| Formula | Symmetry | System | Functional | Volume [Å^3/atom] | observed |
|---|---|---|---|---|---|
| Ga3Al3As5Sb | P3m1 | -1% biaxial strain in the (0001) plane | r2SCAN meta-GGA | 23 | - |
| wurtzite cadmium telluride | P6_3mc | - | r2SCAN meta-GGA | 35 | CdTe (F-43m): volume 34.01 Å³/atom (diffraction) |
| zirconium tantalum niobium nitride ZrTaNb2N4 | P-6m2 | - | r2SCAN meta-GGA | 11 | - |
| HfTaNbN3 | Imm2 | - | GGA-PBE | 11 | - |